AgInSe2 (R-3m), +1.5% uniaxial strain along [1-100], other dimensions held by DFT-HSE06 → E(ε) − E(0) 1.581 meV/atom, uniaxial tensile stress (negative in compression) 1.464 GPa
Ta4AlW5 (P4/mmm), +1% biaxial strain in the (001) plane by EAM (force field) → atomic volume 17.0 Å^3/atom
ThSe2Cl2 (C2/m) by optB86b-vdW → theoretical energy band gap 1.03 eV
SrCaCu2Ga2 (P-3m1) by DFT-r2SCAN → lowest q = 0 optical phonon frequency ν_opt (minus sign if imaginary) 79.45 cm^-1
TaAl5 (Cm) by DFT-r2SCAN → cell parameter a 10.32 Å, length of lattice vector b 2.913 Å, c 6.671 Å, density 5.427 g/cm3, average distance from each atom to its closest neighbor 2.774 Å, conventional-cell β 105.4 deg
Ga5P3As2 (Cm), at 2 GPa by DFT-PBEsol → maximum first-shell P–neighbour separation r_max 2.351 Å, (V − V_0)/V_0 -2.379 %
La2HfZrO7 (Cm) by DFT-PBEsol → enthalpy of formation -3.44 eV atom⁻¹
TiWVC3 (P3m1) by HSE12s → theoretical energy band gap 0.00 eV
AgFeS2 (I-4) by DFT-PBEsol → atomic volume 19.3 Å^3/atom [experimental value: AgFeS2 (I-42d): volume 20.62 Å³/atom (diffraction)]
Ca4SnAs (P4/mmm) by optB88-vdW → enthalpy of formation -0.85 eV atom⁻¹
C15 TiCo2, +3% biaxial strain in the (110) plane by DFT-PBEsol → mean density of states in a window of roughly ±0.2 eV centred on E_F 1.482 states/eV per atom, E(ε) − E(0) 27.23 meV/atom, half-trace of the in-plane stress tensor (compression negative) 11.59 GPa
TaB2F8 (C2/m) by DFT-HSE06 (remark: doubtful: it includes the strain energy of another functional's geometry) → enthalpy of formation -2.42 eV atom⁻¹
Au2In2TeSe3 (C2) by DFT-PBEsol → harmonic average of the effective mass of holes over crystal directions 0.664 m_e, G_H 11.83 GPa, modulus of elasticity (Hill average) 30.76 GPa, Hill-averaged Poisson ratio 0.300, polycrystalline longitudinal sound velocity 2.331 km/s
MnCN2 (P-6m2) by DFT-PBEsol → atomic volume 11.0 Å^3/atom
MgCaO2 (Pmmn) by PBEsol+D3(BJ) (remark: doubtful: it includes the strain energy of another functional's geometry) → enthalpy of formation -3.00 eV atom⁻¹
HgTlAlSeTe3 (P1) by DFT-r2SCAN (remark: without LO-TO splitting) → highest phonon wavenumber at q = 0 (without LO–TO splitting) 341 cm^-1
Au2Ag2In (C2/m) by DFT-r2SCAN → mean density of states in a window of roughly ±0.2 eV centred on E_F 0.267 states/eV per atom, directionally averaged bare plasma frequency 8.180 eV, orientationally averaged ρλ figure of merit 9.773 10⁻¹⁶ Ω m²
Al5P2Sb3 (R3m) by GAM → m_e* 0.16 m_e
VO (P4/nmm), +2.25% shear strain between [100] and [001] by MACE-MPA-0 (machine-learned potential) (remark: doubtful: it relaxed to a cell whose proportions differ from the given one's by over 8%) → lowest q = 0 optical phonon frequency ν_opt (minus sign if imaginary) 78.82 cm^-1
HfFeGa5 (P4/mmm), -2.4% uniaxial strain along [100] by DFT-HSE06 → theoretical energy band gap 0.00 eV
BaSr (Fd-3m) by HISS+SOC → atomic volume 62.6 Å^3/atom
Cd6S3Se2Te (C2/m) by PET-MAD-S 1.6 (machine-learned potential) → enthalpy of formation -0.64 eV atom⁻¹
Ca4Si2Se7S (Pm), -0.8% biaxial strain in the (100) plane by DFT-r2SCAN → cell parameter a 6.221 Å, length of lattice vector b 9.836 Å, c 6.187 Å, density 3.749 g/cm3, average distance from each atom to its closest neighbor 2.412 Å, smallest first-neighbour distance of selenium 2.262 Å
Al3PAs2 (P63mc) by DFT (LDA) → theoretical lowest direct bandgap 1.806 eV
BaPt2Zn2 (I4/mmm) by HISS → mean density of states in a window of roughly ±0.2 eV centred on E_F 0.248 states/eV per atom
BaHgSn (P-6m2) by DFT-HSE06 → mean density of states in a window of roughly ±0.2 eV centred on E_F 0.265 states/eV per atom, avg. Fermi velocity v_F 3.475 10⁵ m/s, G_H 22.34 GPa, modulus of elasticity (Hill average) 55.13 GPa, elastic tensor component C11 81.59 GPa, elastic tensor component C12 26.34 GPa
CaAu2Sn2 (P21/m) by DFT-PBEsol → enthalpy of formation -0.52 eV atom⁻¹
NiZnTe (F-43m) by MACE-MPA-0 (machine-learned potential) → G_H 26.41 GPa, modulus of elasticity (Hill average) 71.25 GPa, elastic tensor component C11 113.7 GPa, elastic tensor component C12 61.11 GPa, elastic tensor component C44 26.48 GPa, Hill-averaged Poisson ratio 0.349
ZrSi (Cmcm) by DFT-PBEsol → mean density of states in a window of roughly ±0.4 eV centred on E_F 0.504 states/eV per atom
NaNdSe2 (R-3m) by HSE12 → maximum local spin moment 2.994 μ_B
NbMnRu2 (P4/mmm) by MACE-MPA-0 (machine-learned potential) → G_H 90.29 GPa, modulus of elasticity (Hill average) 240.7 GPa, elastic tensor component C11 376.1 GPa, elastic tensor component C12 133.7 GPa, elastic tensor component C13 211.7 GPa, elastic tensor component C33 293.5 GPa
Ca2Ni3As (R-3m) by DFT-PBEsol → lowest q = 0 optical phonon frequency ν_opt (minus sign if imaginary) 112.1 cm^-1